Computed values

| crystal | symmetry | theory | result | measured |
|---|---|---|---|---|
| Cd2MgO6W | R3, rhombohedral | HSEsol | theoretical band gap 4.36 eV | - |
| cesium tetrafluoroaluminate | P4/nbm, tetragonal | PBE | volume 21.6 Å³/atom | CsAlF4 (P-62m): volume 16.12 Å³/atom (diffraction) |